DFT results

cubic InP (F-43m) (+1% biaxial strain in the (110) plane) was studied in LDA+SOC (remark: without LO-TO splitting), where its ω_max(Γ) equals 300 cm⁻¹. When unstrained InP (zinc blende, F-43m) is measured, the highest zone-centre phonon is 305 cm⁻¹ (single crystal, 300 K, Raman scattering). Within HSE06, Zr2Co2Au (Immm) (remark: doubtful: it relaxed to a cell whose proportions differ from the given one's by over 8%; without LO-TO splitting) is found to have an ω_max(Γ) of 313 cm⁻¹. Ga2NAs (P-4m2) was studied in PBEsol (remark: without LO-TO splitting), where its ω_max(Γ) equals 502 cm⁻¹. TiSiC2 (P6_3mc) was studied in MACE-MPA-0 (machine-learned potential) (remark: without LO-TO splitting), where its ω_max(Γ) equals 634 cm⁻¹. Within PBEsol, Si7C (Cm) (remark: without LO-TO splitting) is found to have an ω_max(Γ) of 648 cm⁻¹. Ca2Co3Cu (R-3m) was studied in MACE-MPA-0 (machine-learned potential) (remark: without LO-TO splitting), where its ω_max(Γ) equals 201 cm⁻¹. Cs3RbAg2Bi2 (Pm) was studied in PBEsol (remark: without LO-TO splitting), where its ω_max(Γ) equals 168 cm⁻¹. K3HCl2 (P-3m1) (-0.75% uniaxial strain along [11-20]) was studied in r2SCAN (remark: without LO-TO splitting), where its ω_max(Γ) equals 633 cm⁻¹. Ag10PtAu (Fmmm) (+3% biaxial strain in the (100) plane, other dimensions held) was studied in EAM (force field) (remark: without LO-TO splitting), where its ω_max(Γ) equals 166 cm⁻¹. Within PBEsol, HgTe (P6_3/mmc) (remark: without LO-TO splitting) is found to have an ω_max(Γ) of 98 cm⁻¹. In the lab, HgTe (zinc blende, F-43m) shows a highest zone-centre phonon of 116 cm⁻¹ (film, 1.5 K, resonant Raman scattering). MoIr3 (P6_3/mmc) (+2.4% biaxial strain in the (11-20) plane, other dimensions held) was studied in r2SCAN (remark: without LO-TO splitting), where its ω_max(Γ) equals 190 cm⁻¹. Ta3W2Ru (P4/mmm) was studied in SevenNet-0 (machine-learned potential) (remark: without LO-TO splitting), where its ω_max(Γ) equals 140 cm⁻¹. Na2PtS2 (Immm) was studied in PET-OMAD-S (machine-learned potential) (remark: without LO-TO splitting), where its ω_max(Γ) equals 352 cm⁻¹. Ti5NbN6 (P-3m1) was studied in SevenNet-l3i5 (machine-learned potential) (remark: without LO-TO splitting), where its ω_max(Γ) equals 630 cm⁻¹. ScPtPdIn (F-43m) (-2.4% biaxial strain in the (111) plane) was studied in r2SCAN (remark: without LO-TO splitting), where its ω_max(Γ) equals 235 cm⁻¹. Ni2TaAl3 (Cmmm) was studied in HISS (remark: without LO-TO splitting), where its ω_max(Γ) equals 416 cm⁻¹. AgCu2Al4 (Cmmm) was studied in PBEsol (remark: without LO-TO splitting), where its ω_max(Γ) equals 346 cm⁻¹. Within r2SCAN, Cu4O3 (I41/amd) (remark: without LO-TO splitting) is found to have an ω_max(Γ) of 673 cm⁻¹. Measurements on Cu4O3 (I41/amd) find a highest zone-centre phonon of 651 cm⁻¹ (film, micro-Raman). Within PET-MAD-S 1.6 (machine-learned potential), Ga3Al3P2As4 (P3m1) (remark: without LO-TO splitting) is found to have an ω_max(Γ) of 437 cm⁻¹. Ga6Se5S (P3m1) (at 1.5 GPa) was studied in MACE-MPA-0+D3(BJ) (machine-learned potential) (remark: without LO-TO splitting), where its ω_max(Γ) equals 322 cm⁻¹. Ba2SnO4 (Pbam) (on the lattice of Ba2PtO4) was studied in r2SCAN (remark: without LO-TO splitting), where its ω_max(Γ) equals 605 cm⁻¹. Au2ZnSiS4 (Pmn2_1) was studied in PBEsol (remark: without LO-TO splitting), where its ω_max(Γ) equals 513 cm⁻¹. Within r2SCAN, TaNbPt3 (Cmcm) (remark: without LO-TO splitting) is found to have an ω_max(Γ) of 239 cm⁻¹. Within PBEsol, BaAuZn2 (R-3m) (on the lattice of BaPdZn2) (remark: without LO-TO splitting) is found to have an ω_max(Γ) of 182 cm⁻¹.